Computed values

Task: estimate the PBEsol result for LaYNi4Ga2 in P-6m2 (+1.2% biaxial strain in the (0001) plane).
Answer: volume per atom 17 A^3/atom

Q: What does r2SCAN give for Ti3Cu4 in No. 139?
A: The formation energy per atom is -0.1 eV/atom.
In experiments on Ti3Cu4 (I4/mmm), the formation enthalpy is -68 kJ/mol, or -0.1 eV/atom (calorimetry).